Calculated properties

YCuZn in C2/m | r2SCAN | volume per atom: 19 Å^3/atom
tetragonal Ba2TaSnO6 in P4/mmm, [110] axis strained uniaxially by -1.5% | PBEsol | DOS within ~0.2 eV of E_F: 0.117 states/eV per atom | E_strained − E_unstrained: 2.136 meV per atom | axial stress under uniaxial loading (tensile positive): -3.171 GPa
tetragonal ordered Mg0.5Zn0.5O in P4/nmm | PBEsol on HSE06 bands + spin-orbit coupling | directionally averaged electron mobility at 300 K: 263.4 cm²/(V s) | in-plane (basal) electron mobility at 300 K: 268.0 cm²/(V s) | electron mobility along the c axis at 300 K: 254.4 cm²/(V s) | directionally averaged electron mobility in the plane of the applied strain at T = 300 K: 268.0 cm²/(V s) | electron mobility μ_⊥ (perpendicular to the strained plane, T = 300 K): 254.4 cm²/(V s)
Hf2Zr3Cu in P4/mmm | r2SCAN | room-temperature resistivity: 59 μΩ-cm
rhombohedral SnHgS2 in R3m | LDA | harmonic mean of the directional hole effective masses: 0.618 m₀
Ti2V in Cmcm | HSE06 | min. optical phonon freq. at Γ (imag. as negative): 83.48 cm^-1
rhombohedral ordered InP0.5As0.5 in R-3m | TASK | computed direct band gap: 0.806 eV
monoclinic Cs3Bi3Se5S in Cm | r2SCAN+D4 (remark: doubtful) | harmonic mean of the directional hole effective masses: 1.560 m₀
tetragonal ZrPt2Zn in P4/mmm | PBEsol | min. optical phonon freq. at Γ (imag. as negative): 65.96 cm^-1
orthorhombic ordered Sn0.25Si0.25Ge0.5 in Pmc2_1 | HISS | volume per atom: 24 Å^3/atom
trigonal CaPbSeO6 in P312 | LDA | electron effective mass: 0.37 m₀
cotunnite-type lead(II) bromide, P = 2 GPa | LDA | volume per atom: 27 Å^3/atom; vs measured: PbBr2 (Pnma) at ambient pressure: volume = 30.34 Å³/atom (diffraction)
Na2LaBiS4 in P2/m, +1% uniaxial strain along [100] | PET-OMat-S (machine-learned potential) | volume per atom: 25 Å^3/atom
monoclinic ordered GeSe0.75S0.25 in Cm | r2SCAN | electron effective mass: 0.28 m₀
SrGe2Cl6 in C2/m | PET-MAD-S 1.6 (machine-learned potential) (remark: doubtful: it includes the strain energy of another functional's geometry) | formation energy: -1.5 eV per atom
monoclinic BaTiNb2O8 in C2/m | HSE06 | ⟨d_NN⟩ (Nb site, 4-fold coordination): 1.838 Å
monoclinic Zn2PCl2 in C2/m, lattice fixed to that of Hg2PCl2 | r2SCAN | average nearest-neighbour interatomic distance: 2.357 Å | ⟨d_NN⟩ (Zn site, 2-fold coordination): 2.414 Å
rhombohedral ordered Sn0.4Ge0.6 in R3m | PBEsol | elastic stiffness constant C33: 109.1 GPa | elastic stiffness constant C44: 28.84 GPa | VRH Poisson's ratio: 0.256 | theoretical Vickers hardness (H_v, empirical model): 4.777 GPa | polycrystalline longitudinal sound velocity: 4.188 km/s | isotropic aggregate V_S: 2.397 km/s
monoclinic CsGaSe2 in C2/c, P = 0.5 GPa | r2SCAN | a: 7.632 Å | b-axis length: 12.54 Å | lattice constant c: 6.172 Å | volumetric mass density: 4.434 g/cm^3 | average nearest-neighbour interatomic distance: 2.750 Å | minimum distance from Ga to its nearest neighbors: 2.415 Å; vs measured: CsGaSe2 (C2/c): a = 11.048 Å (293 K, powder X-ray diffraction, on the paper's own axes)
tetragonal SrFe2PAs in I4mm | r2SCAN-L | volume per atom: 17 Å^3/atom
Ta3NbN4O4 in P1 | HSE06 | computed bandgap energy: 3.0 eV
monoclinic AgBi3O6 in P2/m | HSE06 | ⟨d_NN⟩ (Ag site, 4-fold coordination): 1.983 Å
Ti2CSi in Pmn21 | PET-OMat-S (machine-learned potential) (remark: without LO-TO splitting) | highest-frequency Γ mode without LO–TO splitting: 533 cm^-1
trigonal Ni2In3 in P-3m1 | PET-OMat-S (machine-learned potential) (remark: without LO-TO splitting) | highest-frequency Γ mode without LO–TO splitting: 209 cm^-1
Ga2BiSbSe4Te2 in Cm | rVV10 | volume per atom: 28 Å^3/atom
hexagonal NbRuSi in P-6m2, (10-10) in-plane biaxial strain of +2% | r2SCAN | min. optical phonon freq. at Γ (imag. as negative): 120.1 cm^-1
anatase-type zirconium dioxide in I4_1/amd, (110) in-plane biaxial strain of +2.4% | PBEsol | volume per atom: 14 Å^3/atom; vs measured: unstrained ZrO2 (P21/c): volume = 11.72 Å³/atom (diffraction)
rhombohedral Ca2AlBiO6 in R3 | r2SCAN | ε(0): 11
rhombohedral potassium calcium iodide in R-3 | PET-OMat-S (machine-learned potential) | formation energy: -1.7 eV per atom
tetragonal BaZrN2 in P4/nmm | r2SCAN | elastic stiffness constant C33: 138.2 GPa | elastic stiffness constant C44: 36.14 GPa | VRH Poisson's ratio: 0.327 | polycrystalline longitudinal sound velocity: 5.313 km/s | isotropic aggregate V_S: 2.693 km/s | Debye temperature (elastic): 341.2 K
rhombohedral ordered Ga0.6Al0.4P0.4Sb0.6 in R3m, +1% (0001) biaxial strain, out-of-plane dimension fixed | HSE06 | average nearest-neighbour interatomic distance: 2.499 Å | minimum distance from P to its nearest neighbors: 2.385 Å | longest P–neighbour distance in the first coordination sphere: 2.509 Å
NiSnO3 in R3c | rigid-ion Morse (force field) (remark: not the ground state) | elastic stiffness constant C44: 105.2 GPa | VRH Poisson's ratio: 0.273 | polycrystalline longitudinal sound velocity: 6.888 km/s | isotropic aggregate V_S: 3.852 km/s | Debye temperature (elastic): 572.8 K